{"compound": "cubic cadmium(II) sulfide", "space_group": "F-43m, No. 216", "method": "PET-OMAD-S (machine-learned potential)", "Tr(κ_L)/3 at 300 K [W/m-K]": 16.77, "orientation-averaged phonon thermal conductivity at 300 K for isotopically pure material [W/m-K]": 17.68, "observed": "CdS (P63mc): thermal conductivity 20 W/(m K) (283 K, handbook value)"}
{"compound": "w-boron monoarsenide", "method": "PBEsol", "Tr(κ_L)/3 at 300 K [W/m-K]": 927.6, "phonon thermal conductivity κ_ph in the plane normal to c at 300 K [W/m-K]": 989.8, "lattice thermal conductivity κ_L along c at 300 K [W/m-K]": 803.4, "orientation-averaged phonon thermal conductivity at 300 K for isotopically pure material [W/m-K]": 1052, "observed": "BAs (zincblende, F-43m): thermal conductivity 11.4 W/(cm K), thermal conductivity 1000 W/(m K) (single crystal, grown by chemical vapor transport), thermal conductivity 1300 W/(m K) (single crystal, 298 K)"}
{"compound": "α-beryllium sulphate", "system": "at 4.5 GPa", "method": "PET-MAD-S 1.6 (machine-learned potential)", "Tr(κ_L)/3 at 300 K [W/m-K]": 22.77, "phonon thermal conductivity κ_ph in the plane normal to c at 300 K [W/m-K]": 22.21, "lattice thermal conductivity κ_L along c at 300 K [W/m-K]": 23.89, "orientation-averaged phonon thermal conductivity at 300 K for isotopically pure material [W/m-K]": 22.85}
{"compound": "rock-salt barium sulphide", "method": "r2SCAN", "Tr(κ_L)/3 at 300 K [W/m-K]": 8.089, "orientation-averaged phonon thermal conductivity at 300 K for isotopically pure material [W/m-K]": 8.132}